{"formula": "tetragonal InNiCuAg", "sg": "P4/mmm", "case": "periodic 2/2 multilayer", "xc": "r²SCAN", "V/N [Å³ per atom]": 15}
{"formula": "PbHfO3", "sg": "P4mm", "xc": "SevenNet-l3i5+D3(BJ) (machine-learned potential)", "E_f [eV/atom]": -2.6}
{"formula": "monoclinic PbSnGe₂P₂As₂", "sg": "Cm", "case": "periodic 1/1 multilayer", "xc": "PET-OMat-S (machine-learned potential)", "V/N [Å³ per atom]": 23}
{"formula": "trigonal MnZnS₂", "sg": "P3m1", "xc": "GGA-PBE", "net magnetic moment μ [Bohr magnetons per atom]": 1.2}
{"formula": "GaInO₂", "case": "two-dimensional (2D) nanosheet", "xc": "GGA-PBE", "remark": "doubtful", "electron affinity (EA) [eV]": 6.5}
{"formula": "trigonal Mo₂WNbC₂Si₂", "sg": "P3m1", "case": "periodic 2/2 multilayer", "xc": "PET-OMat-S (machine-learned potential)", "V/N [Å³ per atom]": 13}
{"formula": "tetragonal Nb₂CN", "sg": "P4/nmm", "xc": "GGA-PBEsol", "E_f [eV/atom]": -0.9}
{"formula": "CaCl2", "case": "sheet", "xc": "HSE06@PBE", "calculated minimum direct band gap [eV]": 7.685}
{"formula": "TaSe₂ (tantalum(IV) selenide)", "case": "two-dimensional (2D) nanosheet, double layer, interlayer rotation 180°, Se–Se eclipsed across the interface", "xc": "SCAN", "vacuum work function [eV]": 5.6}
{"formula": "PtSSe", "case": "two-dimensional (2D) nanosheet, double layer, interlayer rotation 180°, Se–Se eclipsed across the interface", "xc": "PBE+D3(BJ)", "interlayer binding energy of the bilayer [J m⁻²]": 0.505}
{"formula": "CaMg2Sb2", "sg": "P-3m1", "xc": "GGA-PBE", "E_f [eV/atom]": -0.7}
{"formula": "B1 aluminium arsenide", "xc": "DFT-LDA", "V/N [Å³ per atom]": 18, "measured": "AlAs (F-43m): volume = 22.67 Å³/atom (diffraction)"}